Simulation summary

triclinic GaYI2Cl2 (P-1, no. 2) by BEEF-vdW -> calculated band gap 2.21 eV
hexagonal VTaB4 (P6/mmm, no. 191), (11-20) facet, 4.6-Å-thick slab by HSE06 -> calculated band gap 0.00 eV
orthorhombic FeSr2O3 (Immm, no. 71) by MVS -> calculated band gap 0.00 eV
monoclinic Ba2SiTe4 (P2_1/m, no. 11) by HSE06 -> calculated band gap 1.88 eV
1T'-TaTe2 (C2/m) by HSE12 -> calculated band gap 0.00 eV [measured: band gap = 0 eV (metallic, no gap)]
cristobalite-type GeO2 (P4_12_12, no. 92), (100) facet, 12.5-Å-thick slab by r2SCAN+rVV10 -> calculated band gap 3.99 eV [measured: bulk GeO2 (amorphous): optical gap = 5.63 eV]
Ti2Mo3Si3 (Ibam), (100) surface, 9.6 Å film by PBEsol -> calculated band gap 0.00 eV
monoclinic FeTeO3F (P2_1/c, no. 14), (001) facet, 12.3-Å-thick slab by HSE12s (remark: not the ground state) -> calculated band gap 3.20 eV
orthorhombic TiSi (Cmmm, no. 65) by PBEsol -> calculated band gap 0.00 eV [measured: TiSi (Pnma): band gap = 0 eV (metallic, no gap)]
rhombohedral In8NAs7 (R3, no. 146) by r2SCAN0 (remark: doubtful: the run may have ended in a false, metastable or unconverged electronic or spin state) -> calculated band gap 0.60 eV
tetragonal ZrCu4S4 (I-42m, no. 121) by MS0 -> calculated band gap 1.95 eV
Ba5AgZn4 (P4/mmm), (101) surface, 11.8 Å film by HSE06 -> calculated band gap 0.00 eV